PET-OMat-S (machine-learned potential) predicts that Hf2Zn3Al3 (Pmmm) has an average volume per atom of 16.6 Å3/atom. DFT (LDA) predicts that L21 Co2FeSi has an average volume per atom of 10.4 Å3/atom. PET-MAD-S 1.6 (machine-learned potential) gives FeSi-type PtAl an average volume per atom of 14.5 Å3/atom. r2SCAN+D3(BJ) gives monoclinic ferrocene (C10H10Fe) an average volume per atom of 8.8 Å3/atom. DFT (LDA) gives BaAgCl6 (R-3m) an average volume per atom of 23.8 Å3/atom. HSE06+D3 gives La2Y2O4I3Br (I4mm) an average volume per atom of 24.9 Å3/atom. DFT-r2SCAN predicts that B7N3P3As (Imm2) has an average volume per atom of 9.3 Å3/atom. PET-OMAD-S (machine-learned potential) gives WGe2 (P6222) an average volume per atom of 14.9 Å3/atom. DFT-r2SCAN predicts that MoCo7 (Pmmm) has an average volume per atom of 11.5 Å3/atom. rVV10 predicts that C8H4N2S2 (P21/c) (pressurized to 6 GPa) has an average volume per atom of 9.5 Å3/atom. Measurements on C8H4N2S2 (P21/c) at ambient pressure find a volume of 11.69 Å³/atom (153 K, diffraction). OFR2 predicts that CsCl-type CoSi (-0.5% strain applied along the [111] axis) has an average volume per atom of 10.4 Å3/atom. PET-OMat-S (machine-learned potential) gives BeZnSe2 (Cm) (+1.6% strain applied along the [010] axis) an average volume per atom of 20.5 Å3/atom. DFT-HSE06 gives SrAuO2 (C2/m) (-1.5% strain applied along the [010] axis) an average volume per atom of 15.8 Å3/atom. DFT-r2SCAN predicts that CaZn (Pm-3m) has an average volume per atom of 24.4 Å3/atom. DFT-HSE06 predicts that Gd2S3-type Y2O3 (Pnma) (pressurized to 10 GPa) has an average volume per atom of 12.0 Å3/atom. Measurements on Y2O3 (Ia-3) at ambient pressure find a volume of 15.07 Å³/atom (298 K, diffraction). DFT-PBEsol gives Sc3Pd2Al4 (P-6) an average volume per atom of 17.5 Å3/atom. MACE-MPA-0 (machine-learned potential) predicts that Zr3Ga4 (Immm) (biaxially strained by -0.5% in the (001) plane) has an average volume per atom of 18.7 Å3/atom. DFT-PBEsol gives Li2BeSiTe4 (P1) (+4.5% biaxial strain in the (001) plane) an average volume per atom of 29.8 Å3/atom. vdW-DF3-opt2 gives MoSnS2Se2 (C2/m) an average volume per atom of 22.0 Å3/atom. DFT-HSE06 predicts that wurtzite-derived Mg2SbN3 (Cmc21) has an average volume per atom of 13.4 Å3/atom. SevenNet-0 (machine-learned potential) predicts that Ti6AlGaN2 (Amm2) has an average volume per atom of 14.1 Å3/atom. BEEF-vdW gives RhSn (C2/m) an average volume per atom of 18.1 Å3/atom. Experimentally, RhSn (P213) has a volume of 16.90 Å³/atom (diffraction). DFT-r2SCAN predicts that Ti2TaNi (P4/mmm) has an average volume per atom of 15.5 Å3/atom. WC predicts that L12 MnPt3 (Pm-3m) has an average volume per atom of 14.7 Å3/atom. In the lab, it shows a volume of 14.80 Å³/atom (diffraction).